Computed values

According to r²SCAN, Sr4In3Ga4Al3Ge13 in P-43n has a heat of formation of -0.30 eV/atom.
According to r²SCAN, double perovskite RuNiLa2O6 has a cell volume per atom of 12.3 Å³/atom. Measurements on it find a volume of 12.28 Å³/atom (diffraction).
According to r²SCAN, InCdGeAsSeCl2 in P3m1 has a heat of formation of -0.77 eV/atom.
According to derived from perturbation theory for the dielectric response (r2SCAN), ZrPb6Te8 in Fm-3m has a largest principal refractive index of 4.27 and an average Born effective charge of Pb of 5.33 e.